galena (PbS) in Fm-3m (-0.5% uniaxial strain along [110]) was studied in optB88-vdW, where its mean atomic volume equals 28.0 Å³/atom. In the lab, unstrained PbS (Fm-3m) shows a volume of 25.91 Å³/atom (150 K, diffraction).

Within HSE, MgZn3S4 in Pm is found to have a calculated minimum direct band gap of 3.526 eV. When Zn0.75Mg0.25S (alloy, P63mc) is measured, the band gap is 3.95 eV (film, 300 K, optical transmission).

Zn2SrBa3P2Sb2 in Pm, no. 6 (lattice parameters set to Ba3SrZn2As2Sb2 values) was studied in MGGAC, where its calculated minimum direct band gap equals 1.129 eV.

V-phase AlSc2Si2 was studied in GGA-PBEsol, where its mean atomic volume equals 17.0 Å³/atom.